Computed values

[PBE+rVV10L] Ge2BiSb3Te8 (space group Cm), -2.4% uniaxial strain along [100] (remark: doubtful: the gap is so narrow that the bands may be crossed or inverted): calculated band gap = 0.06 eV
[PBEsol] eta carbide (Fe2C), AFM, alternating (100) planes: calculated band gap = 0.00 eV
[PBEsol] OsSi (space group P6_3/mmc, No. 194), wurtzite-type initial configuration: calculated band gap = 0.00 eV; vs measured: OsSi (cubic, P213): band gap = 0.34 eV
[GW (G0W0 from PBE)] B3N2As (space group Cm, No. 8), lattice parameters set to B3N2P values: calculated band gap = 1.10 eV
[LDA] In3AsSb2 (space group I-4m2), +1.5% biaxial strain in the (100) plane: calculated band gap = 0.00 eV
[LAK] ZnRuAs2 (space group R3m): calculated band gap = 0.00 eV
[PBE] PbZrO3 (space group P4mm, No. 99), (100) in-plane biaxial strain of +3.6%: calculated band gap = 2.16 eV
[PBE+D3(BJ)] GeSc2Se2Te2 (space group R3m, No. 160), under 1 GPa: calculated band gap = 0.00 eV
[LDA+SOC] Ti2TaVSi4 (space group Pmmm, No. 47), uniaxial strain ∥ [010]: +1.5%: calculated band gap = 0.00 eV
[revPBE+SOC] 2H-WS2 (space group P6_3/mmc, No. 194): calculated band gap = 0.98 eV; vs measured: band gap = 1.4 eV (layered van der Waals crystal, 300 K, ionic liquid-gated ambipolar transistor transfer curves)
[HSE06@PBE] Ga3PAs2 (space group Cm), Cm order: calculated band gap = 1.64 eV
[HSE06] wurtzite InAs (space group P63mc): calculated band gap = 0.52 eV; vs measured: InAs (wurtzite, P63mc): band gap = 0.48 eV (nanostructure, 10 K, polarized photocurrent spectroscopy)
[PBE+D3(BJ)] In3GaSe4 (space group P3m1, No. 156): calculated band gap = 0.32 eV
[r2SCAN+D3(BJ)] Sr2MgMoO6 (space group I4/m): calculated band gap = 2.58 eV; vs measured: band gap = 2.7 eV (powder, diffuse reflectance)
[HSE06@PBE] Ga2AlN3 (space group R3): calculated band gap = 3.93 eV; vs measured: Ga2AlN3 (alloy, P63mc): band gap = 4.09 eV (film, photoluminescence peak)
[PBE] NiPb3P4 (space group I-42m), at 4 GPa: calculated band gap = 0.00 eV
[PBEsol] TiVSi2 (space group Cmmm, No. 65): calculated band gap = 0.00 eV
[MS2] BiTaO4 (space group Cmc2_1, No. 36), uniaxial strain ∥ [100]: +1.5%: calculated band gap = 2.68 eV; vs measured: unstrained BiTaO4 (phase not stated): band gap = 2.7 eV
[PBE+D3(BJ)] NbWS3Te (space group Pmm2, No. 25), uniaxial ε_[001] = +2.4%, ε⊥ = 0: calculated band gap = 0.00 eV
[B3PW91] CdZnSe2 (space group P3m1), -0.5% biaxial strain in the (0001) plane: calculated band gap = 1.90 eV; vs measured: unstrained CdZnSe2 (alloy, F-43m): band gap = 2.1 eV (experimental value quoted from Adachi's 2009 compilation)
[PBEsol+D3(BJ)] Ga4N3Sb (space group Amm2, No. 38): calculated band gap = 0.00 eV
[optB88-vdW] Sn2SSe3 (space group P2/m, No. 10), (001) in-plane biaxial strain of +3.6%: calculated band gap = 0.00 eV
[HSE06@PBE] MoSeTe (space group P-6m2, No. 187): calculated band gap = 1.05 eV
[PW91] AlB2P3 (space group P3m1, No. 156), uniaxial strain ∥ [0001]: +1% (remark: doubtful: the gap is so narrow that the bands may be crossed or inverted): calculated band gap = 0.11 eV
[HSE06] tetragonal BaTiO3 (space group P4mm), -0.5% uniaxial strain along [100]: calculated band gap = 3.28 eV; vs measured: unstrained BaTiO3 (tetragonal, P4mm): band gap = 3.2 eV (approximate)
[HSE06@PBE] NaNbS2 (space group P6_3/mmc, No. 194), -2.25% biaxial (0001) strain at constant perpendicular cell length: calculated band gap = 1.10 eV
[GW (G0W0 from PBE)] 2H-GeC, wurtzite-type initial configuration: calculated band gap = 3.13 eV
[PBEsol] W5Mo2N7 (space group P-6m2), at 6 GPa: calculated band gap = 0.00 eV
[r²SCAN] GaS (space group R-3m, No. 166), uniaxial ε_[1-100] = -3%, ε⊥ = 0: calculated band gap = 1.78 eV; vs measured: GaS (3-layer polytype, R-3m): band gap = 2.55 eV (film, room-temperature photoluminescence)
[GFN1-xTB (tight binding)] B4N3As (space group Pmm2), -0.5% biaxial strain in the (100) plane: calculated band gap = 2.57 eV
[HSE06@PBE] WMo3S7Se (space group P3m1): calculated band gap = 1.07 eV
[PBEsol+D3] CdZn5S6 (space group P3m1, No. 156), (0001) in-plane biaxial strain of +1%: calculated band gap = 1.59 eV